First-principles data

According to HSE06@PBE, orthorhombic K2SnAs2 in Ibam has a theoretical Eg (direct) of 1.696 eV.
At the HSE level, chalcopyrite copper gallium diselenide (at 4 GPa) shows a theoretical Eg (direct) of 1.532 eV. Experiment gives CuGaSe2 (chalcopyrite, I-42d) at ambient pressure a band gap of 1.67 eV.
At the GGA-PBEsol level, beta-germanium nitride (-4.5% biaxial strain in the (0001) plane) shows a theoretical Eg (direct) of 2.534 eV.
According to GGA-PBE, tetragonal PbAl2HfO6 in P4/mmm has a theoretical Eg (direct) of 3.024 eV.
At the GGA-PBEsol level, Sc2InAlN4 in R-3m (-1% uniaxial strain along [0001]) shows a theoretical Eg (direct) of 2.080 eV.
According to SCAN, trigonal SnSSe in P-3m1 has a theoretical Eg (direct) of 1.202 eV.
At the LDA level, AlB7P8 in Imm2 shows a theoretical Eg (direct) of 0.697 eV.
According to HSE06@PBE, orthorhombic tantalum pentoxide in Pmm2 (+4.5% shear strain between [100] and [001]) has a theoretical Eg (direct) of 4.459 eV. In experiments on unstrained Ta2O5 (Amm2), the band gap is 4.0 eV (powder, diffuse reflectance).
According to HSE06@PBE, a 2D sheet of BiSbS3 (+1.6% biaxial strain in its plane) has a theoretical Eg (direct) of 1.739 eV.
At the LDA (VWN) level, monoclinic zirconium disulfide in P21/c shows a theoretical Eg (direct) of 0.907 eV.
According to GLLB-SC, orthorhombic ScNbN2O in Cmmm (+1% uniaxial strain along [010]) has a theoretical Eg (direct) of 3.029 eV.
According to PBE0, tetragonal BST50 in P4/mmm (+1.5% uniaxial strain along [001]) has a theoretical Eg (direct) of 4.067 eV. Experimentally, BaSrTi2O6 (alloy, Pm-3m) has a smallest direct gap of 3.96 eV (film, optical transmittance).
At the PBE+D3(BJ) level, monoclinic zinc metastannate in C2/m shows a theoretical Eg (direct) of 1.534 eV. Experiment gives ZnSnO3 (R-3) a band gap of 3.7 eV (powder, optical absorption).
At the HSE06@PBE level, rhombohedral CdZnSn2O6 in R3 (-0.5% uniaxial strain along [11-20]) shows a theoretical Eg (direct) of 3.018 eV.
According to r²SCAN, thortveitite-type magnesium pyrophosphate has a theoretical Eg (direct) of 6.477 eV.
According to GLLB-SC, tetragonal hafnium titanate in I-4m2 (at 10 GPa) has a theoretical Eg (direct) of 4.680 eV.
At the WC level, HfZrTi2O8 in Cm shows a theoretical Eg (direct) of 3.446 eV.
At the HSE level, trigonal Cd2SeTe in P3m1 shows a theoretical Eg (direct) of 0.857 eV.
At the PBE0@PBE level, cubic diamond (carbon) (-0.5% uniaxial strain along [110]) shows a theoretical Eg (direct) of 7.529 eV. Experimentally, unstrained C (Fd-3m) has a smallest direct gap of 7.3 eV (ultraviolet reflectance with Kramers-Kronig analysis).
At the GGA-PBEsol level, RbH8InN4 in P4/n (-1.5% biaxial strain in the (001) plane) shows a theoretical Eg (direct) of 2.623 eV.
At the GW (G0W0@LDA) level, tetragonal titanium dioxide in P42/nmc (at 2 GPa) shows a theoretical Eg (direct) of 3.950 eV. Experiment gives TiO2 (anatase, I41/amd) at ambient pressure a smallest direct gap of 3.5 eV.
At the SCAN level, rhombohedral CdIn4As4S in R3m (on the lattice of CdGa4As4S) shows a theoretical Eg (direct) of 0.616 eV.
According to HSE06@PBE, rhombohedral CsBe2BO3F2 in R32 has a theoretical Eg (direct) of 7.662 eV. In experiments on it, the optical gap is 8.23 eV (UV absorption edge).
According to GGA-PBE, trigonal HfZrS3Se in P3m1 (+1.2% biaxial strain in the (0001) plane) has a theoretical Eg (direct) of 1.269 eV.